Formula  Space group  Functional  Average volume per atom [A^3/atom]  measured
Cr5Si3  I4/mcm  DFT-r2SCAN  12.2  volume 12.18 Å³/atom (diffraction)